First-principles data

Task: estimate the r²SCAN+D4 result for orthorhombic antimony(III) oxyfluoride in P2<sub>1</sub>2<sub>1</sub>2<sub>1</sub>.
Answer: E<sub>f</sub> -1.89 eV atom⁻¹

Q: What does r2SCAN give for the (102) face of tetragonal CuZn<sub>2</sub>Au<sub>3</sub>Si<sub>2</sub>Te<sub>8</sub> in P-4?
A: The surface energy is 0.30 J m-2.

Q: What does HSE06 give for Re2SiP2 in P-4c2?
A: The theoretical band-gap energy is 0.96 eV.

Task: estimate the r2SCAN result for tetragonal Tb<sub>2</sub>BeGe<sub>2</sub> in P4/mbm.
Answer: incompressibility 86 GPa

Task: estimate the r2SCAN result for rhombohedral Fe<sub>2</sub>CrW<sub>2</sub>N<sub>5</sub> in R3m.
Answer: cell volume per atom 9.7 Å3/atom

Task: estimate the r2SCAN result for orthorhombic LaIrO<sub>3</sub> in Pnma.
Answer: shear modulus G 55 GPa and elastic modulus 150 GPa

Q: What does r2SCAN give for inverse spinel magnesium orthostannate in Imma?
A: The phononic thermal conductivity κ<sub>ph</sub> parallel to the crystallographic a axis at 300 K from the BTE at the r2SCAN level is 21.59 W/(m K), the phonon thermal conductivity along b at 300 K from r²SCAN Boltzmann transport calculations is 29.15 W/(m K), the lattice contribution to the c-axis thermal conductivity at 300 K from Boltzmann transport theory at the r2SCAN level is 20.75 W/(m K), the phonon mean free path at 50% cumulative lattice thermal conductivity at 300 K (BTE, r2SCAN) is 136.5 nm, the directionally averaged lattice thermal conductivity κ<sub>l</sub> at 300 K for a monoisotopic composition (Peierls–Boltzmann equation, r2SCAN) is 24.77 W/(m K) and the 4-phonon to total scattering rate ratio for heat-carrying modes (phonon BTE, r2SCAN, 300 K) is 2.7 %.

Q: What does r²SCAN+D3 give for hexagonal Ba<sub>3</sub>C in P6<sub>3</sub>/mcm?
A: The cell volume per atom is 46.8 Å3/atom.

Q: What does r2SCAN give for rhombohedral LiTi<sub>6</sub>C<sub>5</sub>O<sub>2</sub> in R-3m?
A: The E<sub>f</sub> is -1.54 eV atom⁻¹.

Q: What does HSE06 give for tetragonal BeCdGe<sub>2</sub>P<sub>4</sub> in I-4?
A: The theoretical band-gap energy is 1.72 eV.

Task: estimate the PBEsol result for Mg4W3Mo3O16 in P3m1 (compare: mixture).
Answer: GGA-PBEsol atomic volume 10.96 Å3/atom and formation energy calculated with the PBEsol functional -2.300 eV atom⁻¹

Task: estimate the r2SCAN result for the (100) face of tetragonal Be<sub>2</sub>NiO<sub>3</sub> in P-4m2 (non-spin-polarized).
Answer: surface energy 1.64 J m-2

Task: estimate the r²SCAN+rVV10 result for cinnabar-type mercuric selenide.
Answer: E<sub>f</sub> -0.25 eV atom⁻¹
Measurements on HgSe (F-43m) find a formation enthalpy of -59.5 kJ/mol (298 K).

Task: estimate the r²SCAN+D4 result for monoclinic TaNbSi<sub>4</sub>P<sub>8</sub> in Pm.
Answer: density 3.90 g/cm3, E<sub>hull</sub> (compound itself excluded from the hull) 53 meV per atom and density of states at the Fermi energy 0.12 per eV per atom

Task: estimate the an optimally tuned hybrid (PBE-based, with a spin-orbit correction) result for rhombohedral ordered Sr<sub>0.5</sub>Ca<sub>0.5</sub>O in R-3m.
Answer: theoretical band gap indirectness (E<sub>dir</sub> − E<sub>g</sub>) from the optimally tuned hybrid 0.26 eV

Q: What does r2SCAN give for SrRu2As2 in I4/mmm?
A: The incompressibility is 84 GPa.

Q: What does r²SCAN+rVV10 give for Hf4WMoTe4 in Cmmm?
A: The E<sub>f</sub> is -0.58 eV atom⁻¹.

Task: estimate the r²SCAN+rVV10 result for zinc-blende CdSe in F-43m.
Answer: cell volume per atom 28.4 Å3/atom
Experimentally, CdSe (P63mc) has a volume of 28.05 Å³/atom (diffraction).

Q: What does Boltzmann equation in PET-MAD, on a structure that the potential relaxed and DFT didn't give for monoclinic PbCu<sub>2</sub>O<sub>2</sub> in C2/c (temperature: 300)?
A: The relative coherence contribution to the lattice thermal conductivity at 300 K (BTE, machine-learned potential) is 4.94 %, the fraction of the scattering of heat-carrying phonons arising from four-phonon (4ph) processes at 300 K in a Boltzmann transport calculation with a machine learning interatomic potential (MLIP) is 16.1 %, the MLIP-BTE mean free path Λ<sub>50</sub> at 50% thermal conductivity accumulation at 300 K is 20.7 nm, the κ<sub>L</sub> along a at 300 K (MLIP, BTE) is 3.65 W/(m K), the bb component of the lattice thermal conductivity tensor at 300 K (BTE with MLIP force constants) is 2.87 W/(m K) and the κ<sub>L</sub> along c at 300 K (MLIP-BTE) is 3.51 W/(m K).

Task: estimate the r2SCAN result for the (111) face of cubic Cs<sub>2</sub>NaFeF<sub>6</sub> in Fm-3m.
Answer: surface energy 0.39 J m-2

Task: estimate the r2SCAN result for Sr2CdTeO6 in P21/c.
Answer: density 6.18 g/cm3, E<sub>hull</sub> (compound itself excluded from the hull) -30 meV per atom and E<sub>coh</sub> per atom 4.57 eV atom⁻¹

Q: What does r²SCAN+rVV10 give for tetragonal Cd<sub>3</sub>Sn in I4/mmm?
A: The net magnetic moment μ is 0.00 μ_B/atom.

Q: What does r2SCAN give for AcNbO4 in I41/a?
A: The density is 6.94 g/cm3, the E<sub>hull</sub> (compound itself excluded from the hull) is -105 meV per atom and the E<sub>coh</sub> per atom is 6.98 eV atom⁻¹.

Task: estimate the r²SCAN+rVV10 result for the (100) face of cubic K<sub>2</sub>Sn<sub>2</sub>S<sub>3</sub> in I2<sub>1</sub>3 (remark: perhaps lowered by a distortion).
Answer: surface energy 0.44 J m-2